Simulation summary

At the HSE06 on r²SCAN geometries level, an O atom (bonded to 3 Ga; 3.27 Å from the defect) (the higher in coupling of 2 such) at interstitial H (charge +1; as a hydroxyl; nearest metals Ga at 2.4 Å, Ga at 2.5 Å, Ga at 2.6 Å, Ga at 2.7 Å and Ga at 3.2 Å) in amorphous Ga2O3 (a-Ga2O3) (remark: such values missed their lab check; a learned potential made the glass) shows a quadrupole coupling C_Q of ¹⁷O of 5.06 MHz. At the hybrid DFT (HSE06) level, tetragonal (P42/nmc) ZrO2 with Tb on 6.25% of the cation sites and compensating vacancies on 1.56% of the O sites (stress-free, one quasi-random Zr30Tb2O63 cell) (remark: the same calculation in r2SCAN+rVV10 missed its lab check) shows a mean static permittivity (at fixed strain) of 44.2, a lowest principal static permittivity (at fixed strain) of 21.2, a middle principal static permittivity (at fixed strain) of 54.8 and a highest principal static permittivity (at fixed strain) of 56.8. At the r²SCAN+rVV10 level, polar orthorhombic (Pca21) Hf0.5Zr0.5O2 ((111) film at -2% biaxial strain, one quasi-random Hf16Zr16O64 cell, lowest unconstrained path found for polarization reversal in 32 formula units) (remark: not checked against measurements) shows a switching barrier of 26.8 meV per formula unit. According to r²SCAN+rVV10, the reaction O-H* + RuCpEt(CO)2 → O-RuEt(CO)2* + CpH (RuCpEt(CO)2 = dicarbonyl(cyclopentadienyl)(ethyl)ruthenium) on amorphous TiO2 with 4.1 OH/nm² (lateral cell area: 1.46 nm²) (remark: this method missed its lab check on barriers; a higher saddle may lie on the way; one patch of a glass that a learned potential made) has an activation barrier (from the adsorbed state) of 1.26 eV and a transition-state energy (relative to the separated reactants) of 0.30 eV. According to r²SCAN+rVV10, the reaction Br* + H* → HBr(g) (recombinative desorption) at two neighbouring atoms of a step's edge (Ge-Br and Ge-H) on otherwise H-covered Si(001)-2×1 with unrebonded SB steps (4.73 nm² cell) (remark: this method missed its lab check on barriers; a spin crossing wasn't calculated; a state with two lone dangling bonds may have a lower, spin-polarized form; the saddle may be that of another motion) has an activation barrier of 2.42 eV and a reverse barrier (from the adsorbed products) of 0.03 eV. According to TASK, a carbon dangling bond back-bonded to three silicon atoms near the interface of SiO2 with the (1-100) face of 4H-SiC (0.4 Å into the 4H-SiC from interface 1) (remark: one site in one model; the same calculation in HSE06 failed its lab check) has a transition level above valence band of 4H-SiC (0/-1) of 1.34 eV. At the LAK on r²SCAN geometries level, an In atom (neighbours O at 2.06, 2.09, 2.22, 2.23, 2.26 and 2.26 Å; nearest metal Ga at 3.02 Å; 2.8 Å from the defect) at interstitial H (charge +1; as a hydroxyl; nearest metals Ga at 2.5 Å, Zn at 2.7 Å, Zn at 2.7 Å, In at 2.8 Å and Zn at 2.8 Å) in a-InGaZnO4 obtained at a quenching rate of 3 K ps⁻¹ (remark: such values missed their lab check, which had only other elements; a learned potential made the glass) shows a quadrupole coupling C_Q of ¹¹⁵In of -276 MHz and a field-gradient asymmetry η of 0.28. At the DD-r²SCAN level, Ru_Al in α-Al2O3 (μ_tot(q = -1) = 0 μB, μ_tot(q = -2) = 1 μB) (remark: one charge is never the lowest (negative U)) shows a transition level above valence band (-1/-2) of 8.83 eV and a transition level below conduction band (-1/-2) of 1.32 eV. According to PBEsol on HSE06 geometries, Os_i in diamond cubic Si (space group Fd-3m, no. 227) (charge +1, spin 1/2, about D2d symmetry, nucleus: Si with 4 Si at 2.33 to 2.36 Å, 4.79 Å from the atom with the most spin, mean of 4 alike) (remark: sensitive to the k-mesh) has a net spin on the atom (in its Voronoi cell) of 0.005 electrons. At the DD-PBE0 level, a self-trapped-hole peroxide center with net charge +2 in amorphous Ga-Zn mixed oxide ([Ga]:[Zn] = 1:5) (on atoms within a few Å of an O site at the VBM, initial O–Zn bond lengths 1.89, 1.90 and 1.92 Å, E_F at the CBM, relative to the pristine film) (remark: a learned potential made the glass; not checked against measurements, and a related check on crystals missed; one site in one model) shows a formation energy (charge +2) of 4.77 eV. At the r²SCAN+rVV10 level, the reaction O-H* + Hf(OtBu)4 → O-Hf(OtBu)3* + tBuOH (Hf(OtBu)4 = tetrakis(tert-butoxo)hafnium) at a full inhibitor layer of butanethiol (bound by BuSH + OH* → C4H9S* + H2O; 3.3 per nm²), less one molecule per cell, on amorphous HfO2 with 6.7 OH/nm² (lateral cell area: 1.19 nm²) (remark: an unconfirmed saddle; one patch of a glass that a learned potential made) shows a Bader charge of the reacting H atom at the transition state of 0.62 e and a Bader charge of the reacting Hf atom at the transition state of 2.68 e. According to RPBE on rescaled rev-vdW-DF2 geometries, F adsorbed on Ir(111) (F areal density 1.7 nm⁻², minimum-energy site) (remark: the same calculation in rev-vdW-DF2 missed its lab check on pure metals) has an adsorption energy (F taken from gaseous HF minus ½ H2, negative if exothermic) of 0.43 eV. At the ωB97X-D3(BJ) level, gaseous TiF(OH) (name: fluoro(hydroxo)titanium) shows a Hirshfeld charge on the Ti atom of 0.55 e, a Hirshfeld charge on the F atom of -0.32 e, a Hirshfeld charge on the hydroxo ligand of -0.23 e, a Hirshfeld spin population on the Ti atom of 1.97, a Hirshfeld spin population on the F atom of 0.01 and a Hirshfeld spin population on the hydroxo ligand of 0.02. According to DFT (r2SCAN), the (F_i–S_O) defect complex in α-quartz SiO2 (charge state -1) has a Bader charge of O (one atom 4.3 Å from the defect's centre) of -1.61 e, a Bader charge of Si (one atom 4.6 Å from the defect's centre) of 3.24 e and a Bader charge of O (one atom 4.8 Å from the defect's centre) of -1.62 e. According to r²SCAN+rVV10//rev-vdW-DF2, Cu4O3 (space group Fddd, no. 70) (remark: not checked against measurements; open d shells are described poorly without a U) has an energy of formation of -0.67 eV per atom. At the r²SCAN ΔSCF on r²SCAN+rVV10 geometries level, a Cl atom (in Cl3Zr; bonded to Zr) of reacted ZrCl4 (split into Cl3Zr (on Co and Si) and Cl (on Co and Si)) on Si-terminated bare CoSi2(111) surface (outermost trilayer Si-Co-Si) (adsorbate coverage of 0.91 per nm²) (remark: its lab check passed, but had no case like this; other products may be lower) shows a core-level Cl 2p3/2 binding energy (from the Fermi level, calibrated to one measured line) of 198.06 eV. At the optB88-vdW//rev-vdW-DF2 level, the reaction MoCpN* → Mo(Cp)* + N* on Mo(110) (remark: the same calculation in rev-vdW-DF2 missed its lab check) shows an activation barrier from the adsorbed reactant of 0.96 eV. At the PBE0-D3(BJ) on r²SCAN+rVV10 geometries level, one CH4 molecule in borophosphosilicate glass with three B and two P to 14 Si (modelled as Si28B6P4O75) (at one cell's bottleneck, in a ring of 7 Si, 1 B, 3 P and 11 O atoms, centred 2.22 Å from the nearest atom of the undisturbed glass, closest contact H to O 2.15 Å) (remark: not checked against measurements; the glass is a bond-switching model) shows a barrier to permeation (highest point of the easiest path through the glass, relative to the free gas) of 0.93 eV and a barrier to diffusion (highest point of the easiest path through the glass, relative to the lowest site) of 1.22 eV. According to harmonic transition-state theory on optB88-vdW//rev-vdW-DF2, *CH2CH → *C2H2 + *H on Al3Ta(110) (Al-terminated) (remark: the same calculation in rev-vdW-DF2 missed its lab check on barriers) has a log10 of the forward rate constant in s⁻¹ (200 °C) of 2.7, a log10 of the forward rate constant in s⁻¹ (300 °C) of 4.4, a log10 of the forward rate constant in s⁻¹ (400 °C) of 5.6 and a log10 of the backward rate constant in s⁻¹ (300 °C, per site at unit coverages) of 9.0. At the rev-vdW-DF2//r²SCAN+rVV10 level, the ligand transfer F* + HI → I* + HF, which hands I to a top Zr atom (originally bonded to 6 F) on β-ZrF4(100) slab (lateral cell area of 1.54 nm²) (remark: r2SCAN+rVV10 missed its lab check on barriers; a lower path may exist) shows an activation barrier (from the adsorbed state) of 0.62 eV, a transition-state energy (relative to the separated reactants) of 0.19 eV, a reverse barrier (from the adsorbed products) of 0.15 eV and an overall barrier (largest rise from any state to a later one, desorption included) of 0.84 eV. According to r²SCAN+rVV10, wurtzite GaN alloyed with Yb at 25% of the cation sites (zero external stress, single Ga36Yb12N48 SQS cell, concerted ferroelectric switching via layered hexagonal geometry) (remark: 4f levels left out) has a volume per cation site (at the transition state) of 24.40 Å³, a c/a ratio (at the transition state) of 1.358 and a theoretical band gap (at the transition state) of 1.54 eV. According to harmonic transition-state theory on rev-vdW-DF2, the elementary step CH3C* → CH2C* + H* on the Al-terminated (110) surface of γ-TiAl (remark: this method missed its lab check on barriers) has a log10 of the forward rate constant in s⁻¹ (200 °C) of 4.3, a log10 of the forward rate constant in s⁻¹ (300 °C) of 5.7, a log10 of the forward rate constant in s⁻¹ (400 °C) of 6.6 and a log10 of the backward rate constant in s⁻¹ (300 °C, per site at unit coverages) of 5.3. According to HSE06 on r²SCAN geometries, a Ga atom (bonded to 4 O at 1.79 to 1.89 Å) in amorphous gallium zinc oxide with an atomic Ga:Zn ratio of 2:1 (defect-free quenched configuration #2) (remark: such values missed their lab check; a learned potential made the glass) has a quadrupole coupling C_Q of ⁷¹Ga of 16.9 MHz. At the B2GP-PLYP-D3(BJ)//ωB97X-D3(BJ) level, the gas-phase dissociative ionization e⁻ + BCl2(NMe3) → BCl2 + NMe3⁺ + 2 e⁻ (remark: not checked against measurements) shows a thermochemical threshold energy at 0 K of 9.15 eV. According to B2GP-PLYP-D3(BJ)//ωB97X-D3(BJ), the gas-phase dissociative ionization e⁻ + IrMeF3 → IrMeF2⁺ + F + 2 e⁻ (remark: not checked against measurements; a ground state's spin is unsure) has a thermochemical threshold energy at 0 K of 12.49 eV. Experimentally, Pd2HfAl (Fm-3m) has a = 6.373 Å (polycrystal, powder X-ray diffraction). At the DFT (PBEsol) level, Heusler Pd2HfAl (space group Fm-3m) (remark: the lattice has imaginary phonons at 295 K in one or more functionals) shows a lattice constant a of 6.355 Å. According to a collision-limit estimate on ωB97M(2)//PBE0-D3(BJ), the gas-phase reaction BF3(NMe3) → BF3 + NMe3 (remark: not checked against measurements) has a log10 of an upper bound on the high-pressure rate constant in s⁻¹ (200 °C) of 5.4, a log10 of an upper bound on the high-pressure rate constant in s⁻¹ (300 °C) of 7.7 and a log10 of an upper bound on the high-pressure rate constant in s⁻¹ (400 °C) of 9.3. At the scalar-relativistic ωB97M-V level, an isolated pair of neutral Rh and Ba atoms (lowest electronic state found, head-on collision, by centre-of-mass energy) (remark: not checked against measurements) shows a distance of closest approach (at 1 eV) of 1.816 Å, a distance of closest approach (at 3 eV) of 1.750 Å, a distance of closest approach (at 10 eV) of 1.620 Å, a distance of closest approach (at 30 eV) of 1.440 Å, a distance of closest approach (at 100 eV) of 1.203 Å and a distance of closest approach (at 300 eV) of 0.976 Å. At the DFT (r2SCAN) level, V_W⁰ in WSi2 (space group I4/mmm, no. 139) (reference state for the removed atom: pure W) (remark: not checked against measurements; vacancy energies converge slowly with the cell's size in this crystal) shows a defect formation energy of 3.23 eV. According to PBE0-D3(BJ)//ωB97X-D3(BJ), gaseous VCl3(NHMe) (name: trichloro(methylamido)vanadium) (remark: not checked against measurements; the double hybrid and the other functionals disagree) has a vertical ionization energy of 8.79 eV. According to optB88-vdW//rev-vdW-DF2, the reaction MoCpN* → MoN* + (Cp)* on Mo/N-terminated β-Mo2N(001) (remark: this method puts whole depositions too far uphill) has a reaction energy (each species adsorbed separately) of 0.65 eV. At the rev-vdW-DF2 level, Al(iPr-amd)Cl2 adsorbed on Al-terminated θ-CuAl2(001) (iPr-amd: N,N'-diisopropylacetamidinate) shows a zero-point energy change on adsorption of -0.01 eV, a net Bader charge on the adsorbate of -1.92 e, a work function change on adsorption (one adsorbate per 1.83 nm²) of -0.45 eV and a highest harmonic wavenumber of the adsorbate of 3040 cm-1.